| Formula | Symmetry | System | Functional | Remark | Result | expt. |
|---|---|---|---|---|---|---|
| Sn5SSe4 | #87 | - | PET-OMat-S (machine-learned potential) | without LO-TO splitting | highest zone-center phonon frequency 149 cm-1 | - |
| LaY2RhPd2In3 | #38 | - | r²SCAN | - | density 8.042 g/cm³; mean distance to the nearest neighbour 2.875 Å; lattice constant a 3.982 Å; lattice constant b 13.20 Å; lattice constant c 7.677 Å; mean distance from the In site to its 12 nearest neighbours 3.172 Å | - |
| α-nickel molybdate | - | +2.4% biaxial strain in the (100) plane | r²SCAN+rVV10 | - | largest spin moment on one atom 1.666 μB; energy relative to the unstrained cell 9.514 meV/atom; mean in-plane stress, positive in tension 5.198 GPa | unstrained NiMoO4 (C2/m): ordered moment = 1.45 μB (for Ni, 1.5 K, neutron powder diffraction) |
| WTaTe4 | #35 | - | r²SCAN+rVV10 | - | formation energy -0.2 eV/atom | - |
| Ca4P2HBr | #166 | - | PBEsol | - | formation energy -1.2 eV/atom | - |
| Sc3Cd2In | P4/mmm | - | PET-OMat-S (machine-learned potential) | - | volume 22 Å³/atom | - |
| RbKN6 | #97 | - | evGW0@r²SCAN | - | calculated smallest direct gap 7.544 eV | - |
| SBN50 | #10 | - | PBEsol | doubtful | hole mass (harmonic mean over directions) 1.725 m_e | - |